Computed values

At the HSE06+D3 level, Sr2TeI2 (P-3m1) (+2% biaxial strain in the (0001) plane, other dimensions held) shows a calculated lowest direct bandgap of 4.194 eV, an energy relative to the unstrained structure of 4.005 meV per atom and a half-trace of the in-plane stress tensor (compression negative) of 0.798 GPa.
According to GLLB-SC, Ga₂CuAuO₄ (P6̄m2, #187) (at a pressure of 4 GPa) has a calculated lowest direct bandgap of 2.524 eV.
According to DD-r2SCANH, OsCs₂O₂F₄ (C2/m, #12) (uniaxially strained by +2.4% along [001]) has a calculated lowest direct bandgap of 5.651 eV.
According to HSE06, CaMoO4 (Cmcm) (on the lattice of SrMoO4) has a calculated lowest direct bandgap of 5.394 eV. In the lab, unstrained CaMoO4 (tetragonal scheelite, I41/a) shows a band gap of 4.5 eV (single crystal, optical absorption).